Computed values

In the lab, HGaO2 (α, Pnma) shows an optical gap of 5.27 eV (direct allowed transition, sol-gel dip-coated film on quartz, UV-VIS absorption). The (010) surface of alpha-HGaO2 (space group Pnma) (4.5 Å film) was studied in HSE06@PBE, where its calculated min. direct gap equals 4.658 eV.

Within HSE06, the (010) face of InGa2Al2As5 (space group #8) (8.2 Å thin film) is found to have a calculated min. direct gap of 1.779 eV.

Within HSE06, the (11-20) face of Be3ZnS2Te2 (space group #160) (7.7 Å thin film) is found to have a calculated min. direct gap of 3.445 eV.

In the lab, bulk AlN (2H, P63mc) shows a band gap of 6.2 eV (direct). Within HSE06, the (11-20) face of 2H-aluminum nitride (9.4 Å thin film) is found to have a calculated min. direct gap of 4.167 eV.

Within HSE06@PBE, Sb2Se2Te (space group #160) (remark: doubtful: the step to a band edge, which was taken from another method's bands, may not hold here) is found to have a calculated min. direct gap of 0.217 eV.

As measured, BP (F-43m) has a smallest direct gap of 4.25 eV (film, photo- and electroreflectance). boron phosphide (space group #194) was studied in MS2 (remark: doubtful: the gap is so narrow that the bands may be crossed or inverted), where its calculated min. direct gap equals 0.298 eV.

The (100) surface of MgTaNbO6 (space group P-421m) (9.5 Å film) was studied in PBE, where its calculated min. direct gap equals 2.784 eV.

Within HSE06@PBE, the (001) surface of PtPdSe4 (space group P21/c) (8.9 Å film) is found to have a calculated min. direct gap of 0.956 eV.

Within GLLB-SC, the (100) face of SnSi2Ge3 (space group #119) (H-capped slab of thickness 8.2 Å) is found to have a calculated min. direct gap of 1.419 eV.

Within PBE, the (010) face of Ba3Cd2As4 (space group #12) (4.7 Å thin film) is found to have a calculated min. direct gap of 0.375 eV.

Within HSE06@PBE, a 2D form of BiSbTe3 (space group #12) (2L) is found to have a calculated min. direct gap of 0.847 eV.

A thin (11-20)-oriented layer of MgZn4S5 (thickness t ≈ 8 Å (ordered-cell indices)) was studied in revPBE, where its calculated min. direct gap equals 2.752 eV.

Measurements on SnO2 (P42/mnm) find a band gap of 3.6 eV (n-type). Within revPBE+D3(BJ), the (001) face of tetragonal rutile tin dioxide (8.0 Å thin film) is found to have a calculated min. direct gap of 0.389 eV.

Within HSE06, In2PAs (space group #160) is found to have a calculated min. direct gap of 0.596 eV.

Within HSE06@PBE, the (010) surface of SrSnO2 (space group P21/m) (6.6 Å film) is found to have a calculated min. direct gap of 3.365 eV.

Within PBEsol, the (11-20) face of CdPbSSe (space group #160) (6.1 Å thin film) is found to have a calculated min. direct gap of 2.058 eV.